* titanium(III) oxyfluoride [P4/mmm]: DFT-LDA magnetic moment 0.00 μB/atom
* TiSe2 [P-6m2]: r2SCAN+rVV10 mean atomic volume 22.1 Å^3/atom [lab value: TiSe2 (P-3m1): volume 21.80 Å³/atom (diffraction)]
* AlLu3 [P6_3/mmc], (11-22)-oriented surface: r²SCAN work function Φ 3.03 eV
* 3R-molybdenum disulfide: G0W0 from r2SCAN electron energy at the onset of rapid impact ionization from G0W0 4.91 eV, calculated G0W0 quasiparticle gap used in the ionisation rate calculation 1.15 eV, hole energy at the onset of rapid impact ionization from G₀W₀ 4.7 eV, one-shot GW lifetime of electrons 15 eV above the bottom of the conduction band 0.48 fs
* ZnHgSeS [R3m]: r2SCAN+rVV10 highest principal lattice thermal conductivity (LTC) at 300 K from an r2SCAN phonon BTE calculation 2.06 W/(m K)
* SnCdAg2SeS3 [Pc]: HSE calculated direct band gap 1.41 eV
* Pd6TiHf [P6_3/mmc]: r²SCAN density 11.74 g/cm^3, energy above the lowest-energy combination of other phases 12 meV per atom, atomization energy per atom 5.21 eV/atom, total DOS at the Fermi energy 0.21 per eV per atom
* Zr2AsTe2 [R-3m]: r2SCAN+D4 mean atomic volume 26.5 Å^3/atom
* Sc2ZrN3 [Immm]: GGA-PBEsol G 176 GPa, Young's modulus 422 GPa
* CdAg2SiTe3S [Cm]: DD-RSH-CAM with spin-orbit coupling calculated band-gap energy 1.31 eV
* Pt3CoO6 [Cmmm]: r2SCAN+U calculated band-gap energy 0.52 eV
* silicon dicarbodiimide [Pn-3m]: r2SCAN+rVV10 density 1.23 g/cm^3, energy above the lowest-energy combination of other phases 259 meV per atom, atomization energy per atom 5.84 eV/atom
* Zn2TaN3 [Cmc21]: r2SCAN, of the electrons alone, at long wavelengths birefringence Δn 0.061, optical refractive index 2.523
* Pb3HgHo2 [Amm2]: r²SCAN mean atomic volume 27.1 Å^3/atom
* Nb4Sr5O15 [P-3m1]: r²SCAN density 5.45 g/cm^3, energy above the lowest-energy combination of other phases 15 meV per atom, atomization energy per atom 6.42 eV/atom [lab value: Nb4Sr5O15 (phase not stated): density 5.49 g/cm³ (from XRD lattice parameters)]
* Ga3Zn2Mg3 [Cmcm], (010)-oriented surface: r²SCAN E_surf 0.75 J/m²
* Tb3ReB7 [Cmcm]: GGA-PBEsol logarithmic average phonon frequency ω_log 27.8 meV, London magnetic penetration depth of the defect-free crystal 125 nm, intrinsic coherence length ξ_0 51 nm, superconducting gap variation over the Fermi surface 69 %, product λ⟨ω²⟩ of EPC constant and mean square phonon frequency 1003 meV²
* SrIn2O4 [Pnma], gap: HSE06: the Bethe-Salpeter equation (on r2SCAN's bands) BSE binding energy of the lowest singlet exciton 0.228 eV, splitting between the lowest singlet and the lowest bright exciton 190 meV, energy difference ΔE between the first non-dark singlet state and the lowest singlet state 172 meV
* NbTiC2 [R-3m], spin-orbit: if heavy: r²SCAN phonon-limited resistivity at 300 K along the most conductive direction (r2SCAN, with any spin-orbit correction) 18.11 μΩ·cm, resistivity anisotropy ρ_max/ρ_min (r2SCAN, with any spin-orbit correction) 1.06, Ziman resistivity ρ_e-ph at T = 77 K (r²SCAN plus SOC correction, if any) 1.41 μΩ·cm, r2SCAN phonon-limited temperature coefficient of resistivity α at 300 K with any correction for spin-orbit coupling 0.465 % per K, τ_Drude (300 K, r2SCAN, SOC-corrected where applicable) 7.4 fs, unscreened free-carrier plasma energy (r2SCAN meta-GGA, any SOC correction included) 5.92 eV
* MoVFeO7 [P-1], gap: own, wavelength: 365, period: 100, width: 30, height: 150: Meep, on r2SCAN+U wire-grid polarizer extinction ratio at 365 nm 7.2 dB, wire-grid polarizer transmittance at 365 nm 83 %
* LiHo4Al3 [I4/mmm]: r²SCAN K_0 61 GPa
* Pt4LaGe12 [Im-3]: r²SCAN energy width of the hyperbolic regime 0.00 eV, C* 5, L* colour parameter 75, CIELAB red–green component 0.00, b* color value (+ yellow, − blue) -5, smallest principal plasma frequency ħω_p 3.57 eV
* MoSc2O6 [P321], (10-11)-oriented surface: r²SCAN E_surf 0.98 J/m²
* AlInSe2 [I4/mcm], temperature: 300: HSE (remark: without scattering by electrons) phonon thermal conductivity in the direction of highest conductivity at 300 K from HSE06 Boltzmann transport calculations 3.47 W/(m K), mean lattice contribution to the thermal conductivity at 300 K with all elements monoisotopic (Boltzmann equation, HSE06) 1.50 W/(m K), aa component of the lattice thermal conductivity tensor at 300 K (phonon Boltzmann equation, DFT-HSE06) 0.50 W/(m K), bb component of the lattice thermal conductivity tensor at 300 K (BTE with HSE06 force constants) 0.50 W/(m K), HSE06 lattice thermal conductivity κ_lat in the c direction at 300 K from the phonon Boltzmann equation 3.47 W/(m K)